Simulation summary

When GdAlO3 (Pnma) is measured, the volume is 10.38 Å³/atom (295 K, diffraction). According to DFT (PBEsol), orthorhombic gadolinium aluminate has a mean atomic volume of 10.3 Å^3/atom.
At the HSE06 with spin-orbit coupling level, K$_{3}$CdB$_{5}$O$_{10}$ (P2$_{1}$/c) (geometry: r2SCAN) shows a calculated E$_{g}$ of 5.67 eV.
Experiment gives MnI2 (P-3m1) a = 4.16 Å. At the DFT (PBE) level, CdI2-type manganese iodide shows a lattice parameter along the a axis of 4.156 angstrom and a lattice parameter c of 7.743 angstrom.
At the vdW-DF-cx level, C15 TaV$_{2}$ shows an elastic stiffness coefficient c$_{33}$ of 270 GPa, an elastic stiffness coefficient c$_{44}$ of 31.3 GPa and an elastic stiffness coefficient c$_{66}$ of 31.3 GPa.
At the HSEsol level, Zr$_{5}$Ge$_{3}$ (zirconium germanide) (P6$_{3}$/mcm) shows a ΔE$_{f}$ of -0.95 eV per atom.
At the DFT (PBE) level, gadolinium cuprate (Gd$_{2}$CuO$_{4}$) (I4/mmm) (remark: in its own antiferromagnetic order) shows a total magnetic moment per atom of 0.00 Bohr magnetons per atom.
Measurements on Re (P63/mmc) find a volume of 14.71 Å³/atom (diffraction). At the optB86b-vdW level, hcp rhenium shows a mean atomic volume of 14.8 Å^3/atom.
At the PBE+D3 level, Tl$_{2}$BiP$_{2}$S$_{7}$ (C2/c) (remark: D3 may have made this false) shows a lattice parameter along the a axis of 22.992 angstrom, a length of lattice vector b of 6.679 angstrom, a lattice parameter c of 18.607 angstrom and an angle β between lattice vectors a and c of 121.28 °.
In the lab, AlN (P63mc) shows a bulk modulus of 210 GPa (wurtzite, 300 K, adiabatic, derived from single-crystal stiffnesses). According to MS2, wurtzite aluminum nitride (P6$_{3}$mc) has a compression modulus of 210 GPa.
According to PBE+D3, Gd$_{5}$Si$_{3}$ (gadolinium silicide) (P6$_{3}$/mcm) has a ΔE$_{f}$ of -0.71 eV per atom.
Measurements on Co2MnSi (Fm-3m) find a = 5.645 Å. At the DFT (r2SCAN) level, L21 Co$_{2}$MnSi shows a lattice parameter along the a axis of 5.584 angstrom.
In the lab, RhSi (P21/c) shows a = 4.588, b = 4.568, c = 5.535 Å (on the paper's own axes). At the vdW-DF-cx level, RhSi (P21/c) shows a lattice parameter along the a axis of 4.586 angstrom, a length of lattice vector b of 4.582 angstrom, a lattice parameter c of 5.551 angstrom and an angle β between lattice vectors a and c of 115.95 °.
At the DFT (PBEsol) level, L21 Pd$_{2}$ZrIn shows a mean atomic volume of 17.4 Å^3/atom.
According to vdW-DF-cx, K$_{4}$Nb$_{2}$S$_{11}$ (potassium niobium sulfide) (Pca2$_{1}$) has a ΔE$_{f}$ of -0.98 eV per atom.
At the r2SCANh level, CsSbS$_{2}$ (P2$_{1}$/c) shows a calculated minimum direct energy gap of 2.83 eV.
Experiment gives YS (Fm-3m) a longitudinal speed of sound of 5.794 km/s (single crystal, isotropic average of ultrasonic single-crystal elastic constants), a transverse speed of sound of 3.181 km/s (single crystal, isotropic average of ultrasonic single-crystal elastic constants) and a Debye temperature of 387 K (NaCl structure, from elastic constants). At the revTPSS level, rock-salt YS (Fm-3m) shows a v$_{L}$ of 5.78 km/s, a speed of sound (shear) of 3.11 km/s and a Debye characteristic temperature of 348 K.
At the r2SCAN0 level, Ba6SbB3S12 (P21/c) (on the r2SCAN+rVV10 structure) shows a calculated E$_{g}$ of 4.26 eV.
As measured, Be3Al2Si6O18 (P6/mcc) has a shear modulus of 79.15 GPa (beryl, single crystal, 298 K, sample of density 2.698 g/cm3, Hill average from single-crystal elastic constants, ultrasonic pulse), a Poisson's ratio of 0.306 (beryl, single crystal, 298 K, sample of density 2.724 g/cm3, Hill average from single-crystal elastic constants, ultrasonic pulse), a C11 of 280 GPa (beryl, single crystal, 298 K), a C12 of 123.8 GPa (beryl, single crystal, 298 K) and a C13 of 118.5 GPa (hexagonal, single crystal, 298 K). At the optB86b-vdW level, Be$_{3}$Al$_{2}$Si$_{6}$O$_{18}$ beryl shows a rigidity modulus μ of the isotropic aggregate of 72.4 GPa, a polycrystalline Young's modulus E of 191 GPa, an isotropic Poisson's ratio of 0.317, an elastic stiffness coefficient c$_{11}$ of 290 GPa, an elastic stiffness coefficient c$_{12}$ of 125 GPa and an elastic stiffness coefficient c$_{13}$ of 117 GPa.
Experimentally, CsAuI3 (I4/mmm) has a band gap of 1.06 eV (powder, optical absorption edge). At the hybrid DFT (HSE06) level, tetragonal CsAuI3 perovskite (I4/mmm) shows a calculated E$_{g}$ of 1.40 eV.
At the DFT (PBEsol) level, Nb3Au (Pm-3n) shows a total magnetic moment per atom of 0.00 Bohr magnetons per atom.
When RbI (Fm-3m) is measured, the band gap is 6.1 eV (rocksalt). According to hybrid DFT (HSE06), rock-salt RbI (Fm-3m) has a calculated E$_{g}$ of 4.76 eV.
According to B3LYP, Ba9SrTi10O30 (P4) has a high-frequency dielectric constant of 4.72.
Experimentally, LaIn3 (Pm-3m) has a Debye temperature of 168.5 K (calorimetric, from lattice specific heat above 20 K). At the DFT (LDA) level, intermetallic LaIn$_{3}$ (Pm-3m) shows a v$_{L}$ of 3.69 km/s, a speed of sound (shear) of 2.05 km/s and a Debye characteristic temperature of 231 K.
In experiments on Cs2AgBiCl6 (Fm-3m), a = 10.793 Å (293 K, diffraction). At the BLYP level, elpasolite cesium silver bismuth chloride shows a lattice parameter along the a axis of 11.202 angstrom.